PBEsol predicts that Ga3NP2 (Imm2) has an energy of formation of -0.4 eV per atom.
Measurements on ZnMgO2 (alloy, P63mc) find a band gap of 4.5 eV (film). B3LYP predicts that ZnMgO2 (P-4m2) (uniaxial strain ∥ [001]: -1%) has a calculated smallest direct gap of 4.112 eV.
r2SCAN gives LiNbO3-type ZnTiO3 (R3c) a volume of 10 Å³ per atom.
r2SCAN gives Cd2Be2SSe3 (Amm2) a volume of 22 Å³ per atom.